When a sheet of Bi4Sb2Te2S7 is calculated with GGA-PBEsol, the energy of formation is -0.25 eV/atom.
We ran PET-MAD-S 1.6 (machine-learned potential) on rhombohedral antimony selenide in R-3m (remark: doubtful: it includes the strain energy of another functional's geometry) and found that its energy of formation is -0.25 eV/atom. In the lab, Sb2Se3 (orthorhombic, Pnma) shows a formation enthalpy of -127.6 kJ/mol (298 K).
When Ni4CaSrAs4 in C2/m is calculated with MACE-MPA-0 (machine-learned potential), the energy of formation is -0.66 eV/atom.
We ran r²SCAN on monoclinic TaBiBa2O6 and found that its energy of formation is -2.81 eV/atom.
We ran r²SCAN on thortveitite-type magnesium pyroarsenate and found that its energy of formation is -2.09 eV/atom.
We ran GGA-PBE on scandium oxide in R-3c and found that its energy of formation is -3.53 eV/atom. In experiments on Sc2O3 (Ia-3), the formation enthalpy is -1908 kJ/mol, or -3.956 eV/atom (298 K, Kubaschewski thermochemical tables).
We ran MACE-MPA-0 (machine-learned potential) on a sheet of Sn2SiGeS8 and found that its energy of formation is -0.33 eV/atom.
When cubic zirconium oxysulfide is calculated with DFT-LDA, the energy of formation is -2.84 eV/atom.
We ran GGA-PBEsol on Sn2Si3Ge5 in C2 and found that its energy of formation is 0.04 eV/atom.
We ran GGA-PBEsol on double perovskite Cs2AgInBr6 in Fm-3m and found that its energy of formation is -1.29 eV/atom.
We ran SevenNet-l3i5 (machine-learned potential) on Ti2S3O in Amm2 and found that its energy of formation is -1.57 eV/atom.
When Y4MgZnSe8 in F-43m is calculated with GGA-PBEsol, the energy of formation is -1.59 eV/atom.
We ran vdW-DF-C09 on WZnCa2O6 in P21/c and found that its energy of formation is -2.89 eV/atom.
We ran r²SCAN on CoNiSi2 in Pmc21 (remark: doubtful: it includes the strain energy of another functional's geometry) and found that its energy of formation is -0.46 eV/atom.
We ran r²SCAN on MoAlB MAB phase in Cmcm and found that its energy of formation is -0.48 eV/atom. Measurements on it find a formation enthalpy of -132 kJ/mol (layered orthorhombic MoAlB, ceramic, 298 K, thermal analysis and calorimetry with literature data for MoB and Al).
When SnSi5C6 in P3m1 is calculated with GGA-PBEsol, the energy of formation is 0.04 eV/atom.
We ran BLYP on β-TaNO in P21/c (remark: doubtful: it includes the strain energy of another functional's geometry) and found that its energy of formation is -1.92 eV/atom.
When TiHfSSe3 in C2/m is calculated with r²SCAN+D3(BJ), the energy of formation is -1.51 eV/atom.
When AlGaO3 in R32 is calculated with vdW-DF-cx, the energy of formation is -2.59 eV/atom.
We ran PET-OMat-S (machine-learned potential) on Ni2PAsS2 in P21 and found that its energy of formation is -0.35 eV/atom.
When MoWTaTi in Cmm2 is calculated with DFT-LDA, the energy of formation is -0.08 eV/atom.
When Ta6C5Si in C2/m is calculated with r²SCAN+D3(BJ)-ATM (remark: doubtful: it includes the strain energy of another functional's geometry), the energy of formation is -0.42 eV/atom.
We ran r²SCAN on a sheet of tungsten disulfide in P63/mmc (1 monolayer) (remark: doubtful: it includes the strain energy of another functional's geometry) and found that its energy of formation is -0.90 eV/atom.
We ran GGA-PBEsol on MgLi4 in C2/m and found that its energy of formation is -0.02 eV/atom.
When Ge2BiSb3Te4Se4 in Cm is calculated with PET-OMat-S (machine-learned potential), the energy of formation is -0.10 eV/atom.
We ran GGA-PBE on AlInPSb in Pmm2 and found that its energy of formation is -0.24 eV/atom.
We ran GGA-PBEsol on GeSiO4 in I41md and found that its energy of formation is -2.26 eV/atom.
We ran SevenNet-l3i5 (machine-learned potential) on a sheet of Mo2SeS3 and found that its energy of formation is -0.84 eV/atom.
When SnZr2GeSi2N8 in Pm is calculated with DFT-LDA, the energy of formation is -1.05 eV/atom.
We ran rVV10 on GeBi2Se4 in R3m (remark: doubtful: it includes the strain energy of another functional's geometry) and found that its energy of formation is -0.31 eV/atom.
We ran PW91 on Al3Pt3PdGe in P1 (remark: doubtful: it includes the strain energy of another functional's geometry) and found that its energy of formation is -0.81 eV/atom.
When KCsH2F4 in I422 is calculated with RPBE, the energy of formation is -2.22 eV/atom.